Computed values

Calculations on SnPo (F-43m) with PET-MAD-S 1.6 (machine-learned potential) yield a volume per atom of 47.7 Å^3/atom.

Calculations on La4PdAg3 intermetallic (No. 123) with MACE-MPA-0 (machine-learned potential) yield a volume per atom of 27.3 Å^3/atom.

Experiment gives LiPdGa2 (Fm-3m) a volume of 13.87 Å³/atom (diffraction). Calculations on LiPdGa2 intermetallic (No. 225) with SG4 yield a volume per atom of 14.0 Å^3/atom.

With mBEEF, we obtain for LiMgH3 (R3c) a volume per atom of 9.4 Å^3/atom.

With DFT (r2SCAN), we obtain for In3Al3As2Sb4 (P3m1) a volume per atom of 30.0 Å^3/atom.

With r2SCAN+D4, we obtain for the beryllium cadmium selenide BeCd4Se5 (No. 160) a volume per atom of 26.2 Å^3/atom.

Calculations on ordered Sc0.5Al0.5N (No. 59) with BLYP yield a volume per atom of 10.3 Å^3/atom.

With MACE-MPA-0 (machine-learned potential), we obtain for MgO5SiTi (No. 9) a volume per atom of 11.6 Å^3/atom.

Calculations on BiLaNa2STe3 (No. 6) with PET-OMat-S (machine-learned potential) yield a volume per atom of 32.3 Å^3/atom.

With DFT (r2SCAN), we obtain for ThOF2 (Pmmn) a volume per atom of 12.7 Å^3/atom.

With r2SCAN+SOC, we obtain for the scandium bismuth telluride Sc4Bi3Te (No. 65) a volume per atom of 26.6 Å^3/atom.

As measured, Bi4Se3 (R-3m) has a volume of 30.08 Å³/atom (diffraction). With GFN1-xTB (tight binding), we obtain for laitakarite (Bi4Se3) (No. 166) a volume per atom of 27.5 Å^3/atom.